Calculated properties

Within PBE, the cubic ZnTe(110) surface (17.5-Å-thick slab) is found to have a conduction band minimum below the vacuum level of 3.7 eV. As measured, ZnTe (F-43m) has an electron affinity of 3.5 eV (approximate value).
the w-AlN(10-10) surface (10.8-Å-thick slab) was studied in HSE06@PBE, where its conduction band minimum below the vacuum level equals 2.6 eV. Measurements on AlN (P63mc) find an electron affinity of 1.9 eV.
A nanosheet of alpha-GeSe (space group Pnma) (3 layers thick) was studied in HSE06@PBE, where its conduction band minimum below the vacuum level equals 3.4 eV. As measured, GeSe (Pnma) has an electron affinity of 4.27 eV (ionisation energy less the band gap).
Within LDA, the monoclinic Bi3SbS2Te4(010) surface (space group Cm) (8.5-Å-thick slab) is found to have a conduction band minimum below the vacuum level of 4.5 eV.